{"formula": "Pd4Mg3Al", "sg": "I4/mmm", "xc": "HISS+SOC", "density of states within about 0.2 eV of the Fermi level [states/eV per atom]": 0.303}
{"formula": "LiZrRhSn", "sg": "F-43m", "xc": "GW (G0W0 from HSE06)", "theoretical smallest direct gap [eV]": 2.388}
{"formula": "YHBrI", "sg": "P63mc", "case": "external pressure of 3 GPa", "xc": "G0W0+BSE", "refractive index at 589 nm with excitons": 2.382}
{"formula": "Ta2Rh", "sg": "I4/mcm", "xc": "PBEsol", "energy of formation [eV/atom]": -0.3}
{"formula": "3R-TaS2", "sg": "R3m", "measured": "TaS2 (2H, P63/mmc): highest zone-centre phonon 404 cm⁻¹ (single crystal, 300 K, Raman spectroscopy)", "xc": "r2SCAN+D3(BJ)", "remark": "without LO-TO splitting", "top optical phonon [cm-1]": 407}
{"formula": "NiGa2O4", "sg": "P-3m1", "xc": "LDA+U", "net moment [μB/atom]": 0.3}
{"formula": "Au6MgAl", "sg": "Fm-3m", "xc": "r2SCAN", "volume [Å³/atom]": 17}
{"formula": "LaCu2InO4", "sg": "P-3m1", "xc": "vdW-DF-C09", "volume [Å³/atom]": 16}
{"formula": "Li3NbO4", "sg": "I4/mmm", "case": "at 1.5 GPa", "measured": "Li3NbO4 (C2/m) at ambient pressure: volume 9.39 Å³/atom (20 K, diffraction)", "xc": "r2SCAN", "volume [Å³/atom]": 9}
{"formula": "Rh2NiSb", "sg": "I4/mmm", "xc": "LDA", "remark": "doubtful: it includes the strain energy of another functional's geometry", "energy of formation [eV/atom]": -0.2}
{"formula": "CaVNiAs2", "sg": "I-4m2", "xc": "PBEsol", "lowest optical phonon at the zone centre (negative if imaginary) [cm⁻¹]": 121.4}
{"formula": "ScTiCu2", "sg": "Pmma", "xc": "SevenNet-l3i5 (machine-learned potential)", "remark": "doubtful", "energy of formation [eV/atom]": -0.2}
{"formula": "Zn5S2Se3", "sg": "R-3m", "xc": "SevenNet-0 (machine-learned potential)", "remark": "without LO-TO splitting", "top optical phonon [cm-1]": 249}
{"formula": "K2ZrTaO6", "sg": "Fm-3m", "xc": "PBEsol", "density of states within about 0.2 eV of the Fermi level [states/eV per atom]": 0.515, "shear modulus (Hill average) [GPa]": 93.97, "Young's modulus (Hill average) [GPa]": 237.3, "elastic constant C11 [GPa]": 368.0, "elastic constant C12 [GPa]": 66.00, "elastic constant C44 [GPa]": 67.74}
{"formula": "CsSnCl2Br", "sg": "Cm", "xc": "HSE06", "lowest optical phonon at the zone centre (negative if imaginary) [cm⁻¹]": 31.10}
{"formula": "Al2Ti4O11", "sg": "P-1", "xc": "HSE06+D3(BJ)", "energy of formation [eV/atom]": -3.0}
{"formula": "PdFeOTe", "sg": "P4/nmm", "xc": "r2SCAN", "remark": "doubtful: it relaxed to a cell whose proportions differ from the given one's by over 8%", "density of states within about 0.2 eV of the Fermi level [states/eV per atom]": 0.433, "spin polarisation near the Fermi level [%]": -29.15, "shear modulus (Hill average) [GPa]": 26.29, "Young's modulus (Hill average) [GPa]": 71.76, "elastic constant C11 [GPa]": 176.6, "elastic constant C12 [GPa]": 118.9}
{"formula": "CdGe4Te5", "sg": "I4/mmm", "xc": "revTPSS", "remark": "doubtful: it includes the strain energy of another functional's geometry", "energy of formation [eV/atom]": -0.1}
{"formula": "NbTa2Mo", "sg": "F-43m", "case": "constrained to the NbW2Mo lattice", "xc": "PBEsol", "remark": "doubtful", "mean Fermi velocity [10⁵ m/s]": 6.387}
{"formula": "Al2NP", "sg": "P-4m2", "xc": "GW (G0W0 from r2SCAN)", "theoretical smallest direct gap [eV]": 2.958}
{"formula": "ordered In0.5Ga0.5S0.5Se0.5", "sg": "P63mc", "case": "[1-100]–[0001] shear strain: +0.75%", "xc": "HSE06+D3", "theoretical band gap [eV]": 1.7}
{"formula": "ZrSnS3Te", "sg": "P3m1", "xc": "LDA", "volume [Å³/atom]": 23}
{"formula": "Pd3Ni3CuAu2In3", "sg": "P-1", "xc": "SevenNet-0 (machine-learned potential)", "remark": "doubtful: it relaxed to a cell whose proportions differ from the given one's by over 8%", "shear modulus (Hill average) [GPa]": 22.58, "Young's modulus (Hill average) [GPa]": 64.23, "highest zone-centre vibration of the computed cell [cm⁻¹]": 201.4, "energy of mixing from PdNiAuIn and PdNiCuIn in the Pmmm structure [meV/atom]": 1.624, "Poisson's ratio (Hill average)": 0.422, "longitudinal speed of sound in a polycrystal [km/s]": 3.813}
{"formula": "AgGaS2", "sg": "P3m1", "measured": "AgGaS2 (chalcopyrite, I-42d): band gap 2.55 eV", "xc": "DD-RSH-CAM", "theoretical band gap [eV]": 2.0}
{"formula": "InAlN2", "sg": "Pmm2", "xc": "PBEsol", "volume [Å³/atom]": 13}
{"formula": "TiMoN", "sg": "P31m", "xc": "PBEsol", "volume [Å³/atom]": 12}
{"formula": "RbCO3", "sg": "R-3c", "xc": "PBEsol", "elastic constant C44 [GPa]": 6.11, "Poisson's ratio (Hill average)": 0.362, "longitudinal speed of sound in a polycrystal [km/s]": 2.936, "transverse speed of sound in a polycrystal [km/s]": 1.365, "elastic Debye temperature [K]": 168.5}
{"formula": "Mo4AlC2As", "sg": "P-6m2", "xc": "PBEsol", "volume [Å³/atom]": 13}
{"formula": "ordered Sn0.25Si0.75", "sg": "P3m1", "case": "-2% strain applied along the [0001] axis", "xc": "r2SCANh", "remark": "doubtful", "theoretical band gap [eV]": 0.6}
{"formula": "B3AlPSb3", "sg": "R3m", "xc": "MACE-MPA-0 (machine-learned potential)", "elastic constant C44 [GPa]": 32.51, "Poisson's ratio (Hill average)": 0.358, "Vickers hardness (empirical estimate) [GPa]": 4.573, "longitudinal speed of sound in a polycrystal [km/s]": 5.213, "transverse speed of sound in a polycrystal [km/s]": 2.453, "elastic Debye temperature [K]": 309.2}
{"formula": "ordered SrBr0.25Cl1.75", "sg": "Pm", "xc": "HSE06", "energy of formation [eV/atom]": -2.6}
{"formula": "PdNiGeSi", "sg": "Pmc21", "xc": "r2SCAN+rVV10", "theoretical band gap [eV]": 0.0}